{"formula": "TaSi2", "sg": "P3_112, No. 151", "case": "Ru_Ta defect, sublattice concentration 1/9", "xc": "SCAN+rVV10", "N(E) within ~0.4 eV of E_F [states/eV per atom]": 0.262}
{"formula": "Ca2MgTl4Al2", "sg": "C2/m, No. 12", "xc": "BEEF-vdW", "N(E) within ~0.4 eV of E_F [states/eV per atom]": 0.431}
{"formula": "CaLaAl2Si2", "sg": "P-3m1, No. 164", "xc": "HSE06", "N(E) within ~0.4 eV of E_F [states/eV per atom]": 0.337}
{"formula": "θ-TaN", "xc": "AM05", "N(E) within ~0.4 eV of E_F [states/eV per atom]": 0.066}
{"formula": "TaTi2SnSe8", "sg": "P3m1, No. 156", "xc": "HISS", "N(E) within ~0.4 eV of E_F [states/eV per atom]": 0.219}
{"formula": "TiCo6Al5", "sg": "Cmmm", "xc": "HSE12s", "N(E) within ~0.4 eV of E_F [states/eV per atom]": 0.398}
{"formula": "Ti2V2GeSi", "sg": "P4mm", "case": "neutral Ge-on-Ti antisite (next to 4 Ge and 1 Si), 24-atom cell", "xc": "r2SCAN", "N(E) within ~0.4 eV of E_F [states/eV per atom]": 0.608}
{"formula": "Ba2AgIn2", "sg": "C2/m, No. 12", "case": "Mg_In defect (3-fold site), sublattice concentration 1/12", "xc": "HSE06", "N(E) within ~0.4 eV of E_F [states/eV per atom]": 0.472}
{"formula": "Hf8Ga2C3N3", "sg": "P-3m1, No. 164", "case": "neutral Ga_C defect (site 1 of 2), 48-site supercell", "xc": "r2SCAN", "N(E) within ~0.4 eV of E_F [states/eV per atom]": 0.275}
{"formula": "CrPd3Au2", "sg": "P2/m, No. 10", "case": "Ti_Cr defect, sublattice concentration 1/4", "xc": "r2SCAN", "N(E) within ~0.4 eV of E_F [states/eV per atom]": 0.659, "spin polarization around the Fermi energy [%]": 8.20, "total magnetization of the cell [Bohr magnetons]": 3.65, "highest spin magnetic moment among all atomic sites [Bohr magnetons]": 3.668}
{"formula": "Pt2NiCu9", "sg": "P-3m1", "case": "Pd substituting for Pt, 1 in 6", "xc": "PBEsol", "N(E) within ~0.4 eV of E_F [states/eV per atom]": 0.584}
{"formula": "Au6In5Bi", "sg": "R32, No. 155", "xc": "TM", "N(E) within ~0.4 eV of E_F [states/eV per atom]": 0.370}
{"formula": "L12 Ni3Ge", "case": "Li_Ge defect, sublattice concentration 1/8", "xc": "r2SCAN+rVV10", "N(E) within ~0.4 eV of E_F [states/eV per atom]": 0.593, "spin polarization around the Fermi energy [%]": -33.62, "total magnetization of the cell [Bohr magnetons]": 4.509, "highest spin magnetic moment among all atomic sites [Bohr magnetons]": 0.261}
{"formula": "ScHfRuIr", "sg": "Imm2, No. 44", "xc": "PBEsol", "N(E) within ~0.4 eV of E_F [states/eV per atom]": 0.311, "G_H [GPa]": 94.97, "VRH-averaged elastic modulus E [GPa]": 245.9, "ν_H": 0.294, "longitudinal wave speed c_L in a polycrystal [km/s]": 4.989, "speed of sound (shear waves, polycrystal) [km/s]": 2.693}
{"formula": "Y4Au3Al", "sg": "Pmm2, No. 25", "case": "neutral Au_Y defect (next to 4 Al and 3 Au), 32-site supercell", "xc": "HSE06", "N(E) within ~0.4 eV of E_F [states/eV per atom]": 0.627}
{"formula": "γ′-Ni3Al", "xc": "MS0", "N(E) within ~0.4 eV of E_F [states/eV per atom]": 0.445, "spin polarization around the Fermi energy [%]": -45.73, "highest spin magnetic moment among all atomic sites [Bohr magnetons]": 0.387, "experiment": "ordered moment 0.075 μB (cubic Cu3Au type (L1_2), for Ni, magnetisation)"}
{"formula": "Ta10Ga6C", "sg": "P-31m, No. 162", "xc": "HISS", "N(E) within ~0.4 eV of E_F [states/eV per atom]": 0.354}
{"formula": "Th3P4-type La3Se4", "case": "I_Se defect, sublattice concentration 1/16", "xc": "optB88-vdW", "N(E) within ~0.4 eV of E_F [states/eV per atom]": 0.626}
{"formula": "CaAu2GaAl", "sg": "P4/nmm, No. 129", "case": "neutral Vac_Au defect (4-fold site), 30-site supercell", "xc": "r2SCAN+D3(BJ)", "N(E) within ~0.4 eV of E_F [states/eV per atom]": 0.409}
{"formula": "FeCoB2", "sg": "Amm2", "case": "Cr substituting for Fe, 1 in 6", "xc": "PBEsol", "N(E) within ~0.4 eV of E_F [states/eV per atom]": 0.760, "spin polarization around the Fermi energy [%]": -15.09, "total magnetization of the cell [Bohr magnetons]": 4.589, "highest spin magnetic moment among all atomic sites [Bohr magnetons]": 0.890}
{"formula": "W2Ir5Pt", "sg": "Amm2, No. 38", "xc": "PBEsol", "N(E) within ~0.4 eV of E_F [states/eV per atom]": 0.656}
{"formula": "MoSi7C8", "sg": "I-4m2, No. 119", "xc": "PBEsol", "N(E) within ~0.4 eV of E_F [states/eV per atom]": 0.269, "spin polarization around the Fermi energy [%]": -0.04, "highest spin magnetic moment among all atomic sites [Bohr magnetons]": 0.073}
{"formula": "Hf2NbPd9", "sg": "P4/mmm, No. 123", "case": "neutral Vac_Hf defect, 24-site supercell", "xc": "HSE06", "N(E) within ~0.4 eV of E_F [states/eV per atom]": 0.155}
{"formula": "RhZnSn", "sg": "F-43m, No. 216", "xc": "r2SCAN+rVV10", "N(E) within ~0.4 eV of E_F [states/eV per atom]": 0.433}